Computed values

## Y2Ni8GaAl (Cmmm), +1% biaxial strain in the (010) plane
optB88-vdW results
calculated band gap: 0.00 eV

## GaInAlN3 (Imm2), on the lattice of ScInAlN3
PBEsol results
remark: doubtful
hole mass (harmonic mean over directions): 0.551 m_e

## SrTiO₃ (strontium titanium trioxide) (P4mm), +1.6% biaxial strain parallel to (001), zero out-of-plane strain
r2SCAN results
remark: without LO-TO splitting
top optical phonon: 536 cm-1
expt.: unstrained SrTiO3 (cubic perovskite, Pm-3m): highest zone-centre phonon 546.1 cm⁻¹ (single crystal, 300 K, FTIR reflectivity)

## ordered Zn₀.₅Cd₀.₅PS₃, nanosheet, isotropic in-plane strain of +2%
PBE results
mean electron mass: 0.25 m_e

## ordered Cd₀.₅Zn₀.₅S (P3m1), -3% biaxial strain parallel to (112̄0), zero out-of-plane strain
Stillinger-Weber (force field) results
remark: without LO-TO splitting
top optical phonon: 497 cm-1

## InVP₂Cl₂ (Pm)
revPBE results
net moment: 0.33 μB/atom

## Sc₃GaAl₄O₁₂ (R3)
PBEsol results
volume: 9.6 Å³/atom

## ordered Ga₀.₂₅Al₀.₇₅As₀.₂₅Sb₀.₇₅ (Cm)
PBEsol results
mean electron mass: 0.06 m_e